Crystal & Symmetry & Theory & Remark & Result & lab value \\
\hline
Mo$_6$ReTc intermetallic & #123 & DFT-r2SCAN & - & magnetic moment per atom 0.00 μ_B/atom & - \\
FeGeSe$_2$ & #39 & DFT-r2SCAN & - & formation energy per atom -0.27 eV per atom & - \\
Na2Pb2O3 & I213 & DFT-r2SCAN & - & high-frequency dielectric constant 5.78; lowest optical phonon frequency 51 cm-1; highest Γ-point phonon frequency including LO–TO splitting 621 cm-1; frequency ω for in-phase motion of sodium and its periodic copies 152 cm-1 & - \\
cesium sodium lithium chloride CsNaLi$_3$Cl$_5$ & #6 & DFT-HSE06 & - & calculated bandgap energy 6.47 eV & - \\
vanadium cobalt phosphide VCoP$_2$ & #164 & DFT-r2SCAN & - & crystal density 5.50 g cm⁻³; formation energy ΔE$_{cp}$ relative to the most competing phases 58 meV per atom; atomisation energy per atom 4.73 eV per atom; DOS at the Fermi level 0.52 per eV per atom & - \\
Al(SH)S & Pm & r2SCAN+D4 & - & crystal density 1.96 g cm⁻³ & - \\
vanadium molybdenum oxide V$_2$MoO$_8$ & #31 & r2SCAN, of the electrons alone, at long wavelengths & - & optical refractive index 2.302; refractive index anisotropy (Δn) 0.592 & - \\
SrZrPt intermetallic & #216 & DFT-r2SCAN & the magnetic order is undecided & magnetic moment per atom 0.00 μ_B/atom & - \\
HoCuGeCl$_6$ & #146 & DFT-r2SCAN & - & low-frequency dielectric constant 11.4 & - \\
BeO & Pbam & DFT-r2SCAN & - & formation energy per atom -2.96 eV per atom & BeO (P63mc): formation enthalpy = -610 kJ/mol (298 K) \\
magnesium germanide Mg$_3$Ge & #225 & DFT-r2SCAN & - & formation energy per atom 0.04 eV per atom & - \\
Lu$_3$Pd$_3$SbAs$_2$ & #189 & PBEsol, Reuss's bound at 300 K & - & Reuss-averaged bulk modulus at 300 K (PBEsol) 114 GPa & - \\
CuAl2-type CuIn2 & I4/mcm & isotropic Eliashberg theory in r2SCAN & - & superconducting critical temperature T$_c$ from the isotropic Eliashberg equations 1.0 K & - \\
BaTeO3 & Pna21 & r2SCAN, averaged at 300 K & - & direction-averaged hole mass 1.44 m0 & - \\
layered perovskite NaLaTiO$_4$ & - & a calculation of effective masses (r2SCAN on HSE06's structure, without spin-orbit coupling) & or more & heaviest principal electron mass 50 m0; m$_h$* along the heaviest direction 50 m0 & - \\
dibarium titanate (Ba$_2$TiO$_4$) & #63 & DFT-HSE06 & - & calculated direct band gap 3.66 eV & - \\
pyrite-type silicon diarsenide & #205 & DFT-r2SCAN & - & average volume per atom 18.5 Å3/atom & volume = 18.21 Å³/atom (diffraction) \\
thorium monotelluride (ThTe) & #225 & r2SCAN, for the best-conducting or the mean polarisation & - & first plasmon energy E$_p$ (best-conducting or mean polarisation) 11.70 eV & - \\
RaBa & Pm-3m & DFT-PBE & - & magnetic moment per atom 0.00 μ_B/atom & - \\
HgICl & I212121 & r2SCAN+rVV10 & - & formation energy per atom -0.55 eV per atom & - \\
NaZrO(BO$_3$) & #62 & DFT-r2SCAN & - & crystal density 3.60 g cm⁻³; formation energy ΔE$_{cp}$ relative to the most competing phases 91 meV per atom; atomisation energy per atom 6.38 eV per atom & - \\
NaScS2 & Fd-3m & DFT-r2SCAN & - & calculated bandgap energy 1.90 eV & - \\
Y2Mg3Pd & P4/mmm & DFT-PBEsol & - & formation energy per atom -0.33 eV per atom & - \\
CuAl2Te3I & Cm & r2SCAN+rVV10 & - & crystal density 4.87 g cm⁻³; formation energy ΔE$_{cp}$ relative to the most competing phases 23 meV per atom; atomisation energy per atom 3.42 eV per atom & - \\